Calculated properties

ordered Cs<sub>0.5</sub>K<sub>1.5</sub>Se [#115] / PET-MAD-S 1.6 (machine-learned potential) / enthalpy of formation: -1.28 eV per atom
rhombohedral Cd5SSeTe3 [R3m], +1.6% strain along [0001], no Poisson relaxation / LDA / energy difference ΔE with respect to the unstrained lattice: 1.907 meV per atom / uniaxial tensile stress (negative in compression): 1.246 GPa
Ga<sub>4</sub>SrBaS<sub>4</sub>Se<sub>4</sub> [#21], at 4 gigapascals / HSE06 / lowest zone-centre optic mode frequency (negative when imaginary): 33.60 1/cm
Ta [Im-3m], +6.75% shear strain between [110] and [001] / HSE12s / DOS near E<sub>F</sub> (about ±0.2 eV): 1.167 states/eV per atom / mean magnitude of the group velocity on the Fermi surface: 6.467 10⁵ m/s
chalcopyrite InCuSe<sub>2</sub> [#122] / SevenNet-l3i5 (machine-learned potential) / V/N: 25.4 Å^3/atom [experiment: volume 24.29 Å³/atom (diffraction)]
GaIn<sub>3</sub>P<sub>3</sub>As [#8], (001)-plane biaxial strain: -2.4% / PBEsol / lowest zone-centre optic mode frequency (negative when imaginary): 41.43 1/cm
HfMgN<sub>2</sub> [#141], uniaxial strain ∥ [100]: +3.6%, transverse dimensions constant / M11-L / computed electronic band gap: 1.29 eV
W4Ru [I4/mmm] / PBEsol / lowest zone-centre optic mode frequency (negative when imaginary): 97.53 1/cm
Zr<sub>2</sub>HfSiO<sub>8</sub> [#121], at 10 gigapascals / PBEsol / computed minimum direct band gap: 4.527 eV
AlB<sub>2</sub>P<sub>3</sub> [#156], uniaxially strained by -0.75% along [0001] / PBEsol / V/N: 14.2 Å^3/atom
Ag2ScGaSe2Te2 [C2] / LDA (remark: doubtful: it includes the strain energy of another functional's geometry) / enthalpy of formation: -0.48 eV per atom
Sr3In4 [Immm] / PBEsol (remark: doubtful: it relaxed to a cell whose proportions differ from the given one's by over 8%) / V/N: 31.5 Å^3/atom
Al<sub>2</sub>GaSc<sub>3</sub>N<sub>6</sub> [#156], lattice fixed to that of In<sub>3</sub>GaAl<sub>2</sub>N<sub>6</sub> / PBEsol (remark: without LO-TO splitting) / highest optical phonon frequency at Γ: 722 1/cm
Zr3Ti3Ge2As [P-62m], +2% biaxial strain in the (0001) plane / HISS / computed electronic band gap: 0.00 eV
chalcopyrite InCuTe<sub>2</sub>, (110)-plane biaxial strain: -1.5% / revM06 / computed minimum direct band gap: 2.511 eV [experiment: unstrained InCuTe2 (I-42d): band gap 1.06 eV]
TiHf<sub>2</sub>Hg [#123] / MACE-MPA-0 (machine-learned potential) / lowest zone-centre optic mode frequency (negative when imaginary): 60.59 1/cm
ordered Zn<sub>0.25</sub>Hg<sub>0.75</sub>S [#160] / r2SCAN / lowest zone-centre optic mode frequency (negative when imaginary): 17.95 1/cm
InScCs<sub>2</sub>Br<sub>6</sub> [#148] / PET-MAD-S 1.6 (machine-learned potential) (remark: without LO-TO splitting) / highest optical phonon frequency at Γ: 224 1/cm
Pb<sub>3</sub>Si<sub>5</sub> [#25] / optB88-vdW / V/N: 27.6 Å^3/atom
TaScSr<sub>2</sub>O<sub>6</sub> [#123] / PBEsol / compression modulus: 164 GPa
HfSi [#194] / SevenNet-l3i5 (machine-learned potential) / enthalpy of formation: -0.03 eV per atom [experiment: HfSi (Pnma): formation enthalpy -142 kJ/mol (298 K)]
BaSbAs [#38], at 4.5 gigapascals / PBEsol / V/N: 28.3 Å^3/atom
L12 Co<sub>3</sub>Ta, (001)-plane biaxial strain: +1.5% / EAM (force field) / lowest zone-centre optic mode frequency (negative when imaginary): 150.8 1/cm
Ga<sub>2</sub>Au<sub>2</sub>MgBa [#164] / MACE-MPA-0 (machine-learned potential) / C<sub>44</sub>: 19.80 GPa / ν<sub>VRH</sub>: 0.307 / longitudinal wave velocity of the polycrystalline aggregate: 3.206 km/s / transverse sound velocity v<sub>t</sub> of the polycrystalline aggregate: 1.691 km/s / Debye characteristic temperature from elastic data: 197.5 K